First-principles data

When orthorhombic MoFeB2 (Amm2, #38) is calculated with mBEEF, the average volume per atom is 9.2 A^3/atom.

We ran DFT (PBEsol) on orthorhombic PtPdFeMg (Pmmm, #47) and found that its average volume per atom is 14.4 A^3/atom.

When Y3GaO6 (Cmc21) is calculated with DFT (r2SCAN), the average volume per atom is 13.3 A^3/atom.

When cubic lead zinc tungstate (Fm-3m, #225) is calculated with r2SCAN+rVV10, the average volume per atom is 12.6 A^3/atom.

We ran DFT (r2SCAN) on tetragonal InScY2N (P4/mmm, #123) and found that its average volume per atom is 20.8 A^3/atom.

We ran DFT (PBEsol) on Ba2PbTiO6 (Fm-3m) (+3% biaxial strain in the (001) plane) and found that its average volume per atom is 14.6 A^3/atom.

We ran PET-MAD-S 1.6 (machine-learned potential) on tetragonal In5Cu (P4/mmm, #123) ((100) in-plane biaxial strain of -4.5%) and found that its average volume per atom is 22.5 A^3/atom.

When orthorhombic BaSi2 (Pnma) is calculated with PET-OMAD-S+D3(BJ) (machine-learned potential), the average volume per atom is 26.3 A^3/atom. Experiment gives BaSi2 (Pnma) a volume of 29.03 Å³/atom (diffraction).

We ran r2SCAN+D3(BJ) on hexagonal Ga3PdAgRhY3 (P-6, #174) (+0.75% [11-20] uniaxial strain) and found that its average volume per atom is 19.5 A^3/atom.

We ran PET-MAD-S 1.6+D3(BJ) (machine-learned potential) on triclinic C4H6O2S2 (P-1, #2) (at p = 3 GPa) and found that its average volume per atom is 9.1 A^3/atom. In the lab, C4H6O2S2 (P-1) at ambient pressure shows a volume of 10.92 Å³/atom (153 K, diffraction).

When monoclinic Mg4CaSrO6 (C2/m, #12) ((001) in-plane biaxial strain of +1%) is calculated with DFT (r2SCAN), the average volume per atom is 12.0 A^3/atom.

We ran PET-MAD-S 1.6+D3(BJ) (machine-learned potential) on triclinic C4H6Cl10Si4 (P-1, #2) and found that its average volume per atom is 18.5 A^3/atom. Experimentally, it has a volume of 18.94 Å³/atom (293 K, diffraction).

We ran r2SCAN+D3(BJ)-ATM on CH4N2S (Pmc21) and found that its average volume per atom is 10.7 A^3/atom.

When tetragonal Co8WNb (P4/m, #83) is calculated with DFT (r2SCAN), the average volume per atom is 11.9 A^3/atom.

We ran PET-MAD-S 1.6 (machine-learned potential) on tetragonal Hg2PoTe (P4/mmm, #123) (+2% [110] uniaxial strain) and found that its average volume per atom is 29.5 A^3/atom.

We ran DFT (PBEsol) on rhombohedral Fe2Sb3 (R-3c, #167) ((0001) in-plane biaxial strain of +1.5%) and found that its average volume per atom is 19.0 A^3/atom.